Calculations on rhombohedral CaLa₂MnO₆ in R-3 with r2SCAN+rVV10 yield a net moment of 0.30 μB/atom.

Calculations on Pd2Al in Pnma with LAK yield a theoretical band gap of 0.00 eV.

With r2SCAN-L, we obtain for tetragonal Mg₂RuCu in P4/mmm ((110)-plane biaxial strain: +3%, cell clamped out of plane) a density of states within about 0.2 eV of the Fermi level of 0.489 states/eV per atom, a mean Fermi velocity of 4.191 10⁵ m/s, an energy relative to the unstrained cell of 18.47 meV/atom and a mean in-plane stress, positive in tension of 6.408 GPa.

Calculations on tetragonal VCuSn₂ in P4/mmm with PBEsol (remark: not the ground state; doubtful) yield a density of 8.452 g/cm³, a mean distance to the nearest neighbour of 2.829 Å, a lattice constant a of 4.783 Å, a lattice constant c of 3.022 Å and a mean distance from the Sn site to its 12 nearest neighbours of 2.953 Å.

Calculations on orthorhombic MgCdHgS₃ in C222 with rMS-RPBEl yield an energy of formation of -0.67 eV/atom.

With LDA, we obtain for F in R-3m (at 6 GPa) a volume of 9.6 Å³/atom.

With HSEsol, we obtain for hcp iron in P6₃/mmc a volume of 9.4 Å³/atom. Measurements on Fe (Im-3m) find a volume of 11.64 Å³/atom (10 K, diffraction).

Calculations on tetragonal Mn₃Pd₄In in I4/mmm (4 GPa) with PBEsol (remark: not the ground state) yield a lattice constant a of 4.064 Å, a lattice constant c of 14.15 Å, a density of 10.02 g/cm³, a mean distance to the nearest neighbour of 2.667 Å, a shortest distance from In to its first shell of neighbours of 2.739 Å and a longest distance from In to its first shell of neighbours of 2.874 Å.

With rigid-ion Morse (force field), we obtain for Gd2Sn2O7 in C2/m a bulk modulus of 92 GPa. Experiment gives Gd2Sn2O7 (Fd-3m) a bulk modulus of 193 GPa (polycrystal, ultrasonic resonance).

Calculations on ramsdellite titania in Pnma (+2.4% [001] uniaxial strain) with r2SCAN+D3(BJ) yield an energy relative to the unstrained cell of 1.602 meV/atom and a uniaxial stress, positive in tension of 1.930 GPa.

With LDA, we obtain for Hf2GeSiO8 in P-4m2 (+1% biaxial strain in the (001) plane) a mean electron mass of 0.61 m_e.

Calculations on rhombohedral In₂SnI₆ in R3 with SevenNet-0+D3(BJ) (machine-learned potential) yield a lowest optical phonon at the zone centre (negative if imaginary) of 23.52 cm⁻¹.